* Al4P3As (space group Amm2), keeping the Al4P3Sb lattice: GGA-PBE electron effective mass 0.32 m0
* CaAgO2 (space group Cmme): PBE+D4 density of states N(E) averaged over approximately E_F ± 0.4 eV 0.240 states/eV per atom
* ZrHf3O8 (space group C222), ε_biax = +2% in the (010) plane: GGA-PBEsol (remark: doubtful) hole effective mass (harmonic mean over directions) 1.671 m0, strain energy per atom 9.632 meV atom⁻¹
* InAlN2 (space group Cm), ε_[010] = -1.5%, uniaxial: PET-OMat-S (machine-learned potential) average volume per atom 13.0 Å^3/atom
* PbLa2TiO6 (space group R-3): LDA hole effective mass (harmonic mean over directions) 0.841 m0
* TiSiN2O (space group Cc): GGA-PBEsol E_form -1.80 eV/atom
* AlNO4 (space group P3_121): PBE0@PBE theoretical direct band gap 8.780 eV
* HgZn2O3 (space group P3m1): LDA (remark: doubtful: it includes the strain energy of another functional's geometry) E_form -1.18 eV/atom
* Ta2O5 (space group I4/mmm), external pressure of 4.5 GPa: GGA-PBE theoretical direct band gap 1.744 eV; vs measured: Ta2O5 (Amm2) at ambient pressure: band gap = 4.0 eV (powder, diffuse reflectance)
* SnSi2Ge3 (space group Imm2), ε_biax = -2.4% in the (001) plane: GGA-PBE (remark: without LO-TO splitting) maximum zone-center phonon frequency (no LO-TO splitting) 399 cm⁻¹
* CsScMn2F10 (space group Pmma): PBE+U average volume per atom 14.5 Å^3/atom
* YNbO4 (space group P-4m2), at 20 GPa: PBE0 theoretical band gap 3.81 eV; vs measured: YNbO4 (C2/c) at ambient pressure: band gap = 4.1 eV